Calculated properties

[LDA] Co2Ni2AsP3 (space group Pmm2): formation energy = -0.47 eV/atom
[PET-MAD-S 1.6 (machine-learned potential)] Be2Zn3SeSTe3 (space group Pm, No. 6): volume = 23.2 Å³/atom
[PBEsol] LiFe6Si4 (space group R-3m): density of states within about 0.4 eV of the Fermi level = 0.698 states/eV per atom, spin polarisation near the Fermi level = -61.51 %, largest spin moment on one atom = 1.526 μB
[PBEsol] In2PAs (space group Pm, No. 6), neutral arsenic vacancy (V_As) (site 2 of 3), simulation box of 24 atoms: mean outward shift of the defect site's first shell of neighbours = -0.207 Å, largest shift of a host atom = 0.682 Å
[PBEsol] (0 0 1)-oriented TaNb2CN2 surface (space group Immm, No. 71), 18.7-Å-thick slab: work function = 3.48 eV
[PBE+D3] GaAlNP (space group Cm), (010) surface, 8.7 Å film: calculated smallest direct gap = 0.887 eV
[PBE] (1 1 0)-oriented IrCuAl2 surface (space group Cmme, No. 67), 10.8-Å-thick slab: density of states within about 0.2 eV of the Fermi level = 0.316 states/eV per atom
[PET-OMat-S (machine-learned potential)] AgAl4 (space group P-6m2, No. 187), gallium dopant on an aluminum site (Ga_Al) (site 3 of 5), 1 out of 32: substitution energy = 0.05 eV
[r²SCAN] (0 0 1)-oriented NaCl-type SnSe surface, 9.1-Å-thick slab: ionization energy = 4.29 eV; vs measured: SnSe (orthorhombic (GeS-type, Pnma)): ionisation energy = 4.92 eV ((100) face, XPS secondary cut-off)
[HSE06] InScN2 (space group P3m1), (11-20) surface, 7.1 Å film: ionization energy = 5.23 eV
[LDA] Ti4CN3 (space group C2/m, No. 12): density of states within about 0.2 eV of the Fermi level = 0.347 states/eV per atom
[BLYP] (0 0 1)-oriented alpha-ZrSi surface (space group Pnma, No. 62), 10.6-Å-thick slab: density of states within about 0.2 eV of the Fermi level = 0.684 states/eV per atom
[PBEsol0] Al2AsSb (space group R3m, No. 160), neutral aluminum on the arsenic site (Al_As), simulation box of 28 atoms: calculated gap between filled and empty levels = 0.779 eV, largest spin moment on one atom = 0.095 μB
[PBE] Co2GaAs (space group P2_1, No. 4): lattice constant a = 4.638 Å, lattice constant b = 4.623 Å, lattice constant c = 4.711 Å, density = 8.642 g/cm³, mean distance to the nearest neighbour = 2.345 Å, β of the conventional cell = 92.86 °
[MACE-MPA-0 (machine-learned potential)] BiSbCr2O6 (space group R3, No. 146): shear modulus (Hill average) = 26.39 GPa, Young's modulus (Hill average) = 74.51 GPa, highest zone-centre vibration of the computed cell = 510.2 cm⁻¹, Poisson's ratio (Hill average) = 0.412, longitudinal speed of sound in a polycrystal = 5.112 km/s, transverse speed of sound in a polycrystal = 1.980 km/s
[r²SCAN] (1 1 0)-oriented BSb surface (space group F-43m, No. 216), 7.4-Å-thick slab: mean distance to the nearest neighbour = 2.235 Å, distance between the film's outermost nuclei = 5.999 Å, shortest distance between two atoms = 2.211 Å
[r²SCAN] hexagonal Pd2Ge (space group P-62m) (remark: doubtful: it includes the strain energy of another functional's geometry): formation energy = -0.52 eV/atom
[r²SCAN] rock-salt LiCl (space group Fm-3m), (110) surface, 9.0 Å film: mean distance to the nearest neighbour = 2.459 Å, distance between the film's outermost nuclei = 7.316 Å, shortest distance between two atoms = 2.389 Å
[PBE+D3] α-Ga (remark: doubtful): density of states within about 0.4 eV of the Fermi level = 0.227 states/eV per atom
[SCAN] Pb2SeS (space group P4/mmm): volume = 27.9 Å³/atom
[PW91] Ti6TaNbSi8 (space group Cmmm): density of states within about 0.4 eV of the Fermi level = 0.590 states/eV per atom
[LDA] BiSbSe3 (space group R3m, No. 160), ultrathin sheet, 2 layers thick (remark: doubtful): electron affinity = 5.25 eV
[PET-MAD-S 1.6 (machine-learned potential)] CaCd2Sb2 (space group P-3m1, No. 164): volume = 28.9 Å³/atom; vs measured: volume = 28.44 Å³/atom (diffraction)
[PBE] Y2ScNbO7 (space group Cm), (010) surface, 4.8 Å film: ionization energy = 4.98 eV